compound & space group & system & theory & mean atomic volume [Å3/atom] & expt. \\
\hline
karrooite (Ti$_2$MgO$_5$) & #63 & at 3 GPa & DFT (PBEsol) & 11 & Ti2MgO5 (Cmcm) at ambient pressure: volume = 11.37 Å³/atom (diffraction) \\
GaAgS$_2$ & #115 & - & DFT (LDA) & 20 & GaAgS2 (I-42d): volume = 21.15 Å³/atom (diffraction) \\
rock-salt NaBr & Fm-3m & - & DFT (PBE) & 28 & volume = 26.64 Å³/atom (diffraction) \\
orthorhombic WTe$_2$ & - & - & PBE+D3(BJ) & 25 & - \\
CuInI4 & R-3m & - & PBE+D3(BJ) & 32 & - \\
tetragonal HfO$_2$ & - & - & MACE-MPA-0 (machine-learned potential) & 11 & HfO2 (P21/c): volume = 11.53 Å³/atom (diffraction) \\
PtTiSiGe & #26 & - & LAK & 16 & - \\
rock-salt TiN & Fm-3m & - & DFT (PBE) & 10 & volume = 9.51 Å³/atom (diffraction) \\
TiVSSe$_3$ & #6 & - & PBE+D3(BJ) & 19 & - \\
Mg$_2$Pd$_2$Y$_3$Li & #166 & - & DFT (PBE) & 24 & - \\
ZrRuN$_2$ & #187 & - & DFT (PBEsol) & 11 & - \\
Cd2Zn3SeTe4 & R3m & - & Stillinger-Weber (force field) & 29 & - \\
rock-salt TaC & #225 & -2.4% biaxial strain in the (001) plane & PET-OMAD-S (machine-learned potential) & 11 & unstrained TaC (Fm-3m): volume = 11.04 Å³/atom (diffraction) \\
cubic perovskite NbSrO$_3$ & - & - & PET-OMat-S (machine-learned potential) & 14 & NbSrO3 (Pnma): volume = 13.07 Å³/atom (diffraction) \\
rutile-type ZrO$_2$ & - & -2.4% biaxial strain in the (100) plane & DFT (r2SCAN) & 13 & unstrained ZrO2 (P21/c): volume = 11.88 Å³/atom (diffraction) \\
V$_3$MnLi$_2$O$_8$ & #160 & at 2 GPa, started as R3m & DFT (PBE) & 10 & - \\